Computed values

[PET-OMat-S (machine-learned potential)] Cr6FePd5 (space group Immm): B0 = 152 GPa
[vdW-DF-cx] β-molybdenum digermanide, uniaxial [100] strain of +1.5%: volume per atom = 15 A^3/atom [measured: unstrained MoGe2 (Pnma): volume = 15.65 Å³/atom (diffraction)]
[PBEsol] gupeiite (triiron silicide), uniaxial [111] strain of -3% (remark: doubtful): E_strain = 13.39 meV per atom
[HISS] monoclinic Zr5TaRu8Ga2 (space group P2/m), under biaxial strain of +2.4% in the (100) plane, other dimensions fixed: average DOS within approximately ±0.4 eV of the Fermi level = 0.254 states/eV per atom
[PBEsol] monoclinic LaAlTeSe (space group Pm), uniaxial [010] strain of -1.5%: E_strain = 1.352 meV per atom, axial stress under uniaxial loading (tensile positive) = -1.090 GPa
[MS-PBEl] monoclinic Cs2H2Te (space group C2/c): volume per atom = 38 A^3/atom
[TM] Ir2TiGa (space group Fm-3m): formation energy from the elements = -0.7 eV/atom
[PBEsol+DMFT] cubic ordered Zr0.5Ti0.5Ir3 (space group Fm-3m): largest long-lived d-shell local moment in the paramagnetic state = 0.042 μ_B, maximum equal-time d-shell moment = 1.561 μ_B, mass enhancement factor = 1.009